Simulation summary

orthorhombic TaMo2TiSi4 (Pmm2), +1.5% uniaxial strain along [010] | HSE06 hybrid DFT | average volume per atom: 15 Å3/atom
tetragonal GaIn4As5 (I-4) | r2SCAN meta-GGA | average volume per atom: 27 Å3/atom
orthorhombic antimony trifluoride (Ama2), at 0.5 GPa | PET-OMAD-S+D3(BJ) (machine-learned potential) | average volume per atom: 15 Å3/atom [experiment: SbF3 (Ama2) at ambient pressure: volume = 16.76 Å³/atom (diffraction)]
rock-salt MgSe (Fm-3m) | r2SCAN meta-GGA | average volume per atom: 20 Å3/atom
rhombohedral Al3GaP2As2 (R3m) | r2SCAN meta-GGA | average volume per atom: 22 Å3/atom
SeS (P1), -1.5% biaxial strain in the (010) plane | r2SCAN+rVV10 (remark: doubtful: it relaxed to a cell whose proportions differ from the given one's by over 8%) | average volume per atom: 26 Å3/atom
tetragonal HgTi (P4/nmm) | PET-MAD-S 1.6 (machine-learned potential) | average volume per atom: 19 Å3/atom [experiment: HgTi (P4/mmm): volume = 18.29 Å³/atom (diffraction)]
tetragonal CdRbPO4 (I-4) | DFT (PBEsol) | average volume per atom: 19 Å3/atom
Hf2CuAs4 (P-4m2) | DFT-LDA | average volume per atom: 18 Å3/atom
tetragonal Cs2GeF2Cl4 (I4/mmm), at 2 GPa | DFT (PBEsol) | average volume per atom: 24 Å3/atom
orthorhombic tantalum pentoxide (Pmmn) | DFT (PBEsol) | average volume per atom: 14 Å3/atom [experiment: Ta2O5 (Pmmm): volume = 12.73 Å³/atom (diffraction)]
SrTiIrGa (F-43m) | DFT (PBEsol) | average volume per atom: 18 Å3/atom
monoclinic InAgTe2O8 (C2/m), -1.5% biaxial strain in the (001) plane | r2SCAN meta-GGA | average volume per atom: 16 Å3/atom
tetragonal Al2AgRu3Ti2 (I-4m2) | PET-MAD-S 1.6 (machine-learned potential) | average volume per atom: 14 Å3/atom
tetragonal PtTl2Br5Cl (I4mm) | SCAN+rVV10 | average volume per atom: 29 Å3/atom
trigonal SnGe4Pb7 (P3m1) | HSE06 hybrid DFT | average volume per atom: 28 Å3/atom
monoclinic vanadium tetraphosphide (C2/c) | PET-OMat-S (machine-learned potential) | average volume per atom: 16 Å3/atom
orthorhombic Cu2LiKBr4 (I222), -0.5% uniaxial strain along [010] | CHGNet 0.3.0 (machine-learned potential) | average volume per atom: 28 Å3/atom
monoclinic Ga2InAl2As5 (Cm), +2.4% biaxial strain in the (010) plane | r2SCAN meta-GGA | average volume per atom: 25 Å3/atom
BaFeSeO6 (P312) | r2SCAN+rVV10 | average volume per atom: 13 Å3/atom
cubic AuNi4Zr (F-43m) | DFT-LDA | average volume per atom: 12 Å3/atom
orthorhombic NbW2Ta3 (Cmm2) | optB88-vdW | average volume per atom: 17 Å3/atom
tetragonal Ni2HfSi2 (I4/mmm), at 10 GPa | HSE06 hybrid DFT | average volume per atom: 13 Å3/atom
orthorhombic bismuth metasilicate (Cmc2_1) | MACE-MPA-0 (machine-learned potential) | average volume per atom: 15 Å3/atom
monoclinic SnSr2O2S2 (C2/m) | DFT (PBEsol) | average volume per atom: 20 Å3/atom
Rb4H3Cl (Pm-3m) | DFT (PBEsol) | average volume per atom: 30 Å3/atom
cubic InCuAgHf (F-43m) | OFR2 | average volume per atom: 17 Å3/atom
In2GaAlO6 (P-6m2) | r2SCAN meta-GGA | average volume per atom: 11 Å3/atom
L12 FeNi3, -2% uniaxial strain along [110] | EAM (force field) | average volume per atom: 11 Å3/atom [experiment: unstrained FeNi3 (Pm-3m): volume = 11.14 Å³/atom (diffraction)]
triclinic ZnAu4Sc (P-1) | r2SCAN meta-GGA | average volume per atom: 17 Å3/atom
tetragonal Hg3La2Ca (P4/mmm) | r2SCAN+D3(BJ) | average volume per atom: 28 Å3/atom
orthorhombic NiTaTi (Fmmm) | DFT (PBEsol) | average volume per atom: 15 Å3/atom